Calculated properties

BaHfN2 [#129], point defect P_N (6-fold site), 1 in 16 by mTASK → calculated maximum gap around the Fermi energy 2.138 eV, calculated energy gap between occupied and unoccupied states 2.138 eV; vs lab value: undoped BaHfN2 (P4/nmm): band gap = 2.17 eV (polycrystal, optical absorption edge)
Pb3CdSeTe3 [Pmmm], neutral Pb vacancy (site 2 of 2), 32-atom cell, from the pure elements by mBEEF (remark: doubtful: it includes the strain energy of another functional's geometry) → defect formation energy 2.0 eV
Ba4SrAu2O8 [#139], neutral point defect H_i, 60-atom cell, from the pure elements by SG4 (remark: doubtful: it includes the strain energy of another functional's geometry) → defect formation energy 1.3 eV
Zr2TaGe6 [#21], (001) surface, 20.8 Å film by r2SCAN+rVV10 → DOS near E_F (about ±0.2 eV) 0.339 states/eV per atom